First-principles data

Crystal & Symmetry & System & Theory & Remark & Result & measured \\
\hline
SnGeBi₂Te₅ & #160 & -1.5% biaxial strain in the (0001) plane, other dimensions held & rev-vdW-DF2 & - & energy relative to the unstrained structure 4.239 meV/atom; half-trace of the in-plane stress tensor (compression negative) -1.353 GPa & - \\
Sc₃Co₂Ge₃ & #63 & +2% biaxial strain in the (001) plane & MACE-MPA-0 (machine-learned potential) & - & mean atomic volume 16.8 Å^3/atom & unstrained Sc3Co2Ge3 (Cmcm): volume 16.76 Å³/atom (diffraction) \\
Pd₂PtCo₃O₆ & #12 & -0.75% biaxial strain in the (010) plane & PET-OMAD-S (machine-learned potential) & - & energy relative to the unstrained structure 1.777 meV/atom; half-trace of the in-plane stress tensor (compression negative) -3.837 GPa & - \\
rutile TiO2 & P42/mnm & +2.25% biaxial strain in the (001) plane & DFT-r2SCAN & without LO-TO splitting & highest optical phonon frequency at Γ 771 cm-1 & unstrained TiO2 (rutile, P42/mnm): highest zone-centre phonon 826 cm⁻¹ (single crystal, B2g mode) \\
RhCd & #194 & - & PET-MAD-S 1.6 (machine-learned potential) & - & mean atomic volume 19.8 Å^3/atom & - \\
Cd₃Sn₂MgO₆ & #99 & - & rVV10 & - & DOS within ~0.4 eV of EF 0.076 states/eV per atom & - \\
In₄PAs₃ & #38 & - & DFT-PBE & - & crystal density 5.155 g/cm³; mean nearest-neighbor separation 2.633 Å; lattice constant a 4.333 Å; b-axis length 8.673 Å; length of lattice vector c 12.26 Å; mean In-site bond distance (CN = 4) 2.655 Å & - \\
InGaSb2 & Ima2 & - & PET-OMAD-S+D3(BJ) (machine-learned potential) & - & formation energy from the elements -0.01 eV/atom & - \\
YH₂F & #123 & - & DFT-r2SCAN & doubtful & harmonic average of the effective mass of holes over crystal directions 0.732 m₀ & - \\
K₂TaSbO₆ & #225 & - & DFT (LDA) & - & mean electronic dielectric constant ε∞ 4.531; polarization-averaged long-wavelength refractive index 2.128; ne − no 0.000 & - \\
TiSeTe & - & free-standing 2D crystal, on the lattice of HfSeTe & DFT-PBE & doubtful & DOS within ~0.2 eV of EF 0.246 states/eV per atom & - \\
In3Ga5N4As4 & P3m1 & +1.5% uniaxial strain along [1-100] & DFT-PBE & - & mean atomic volume 19.3 Å^3/atom & - \\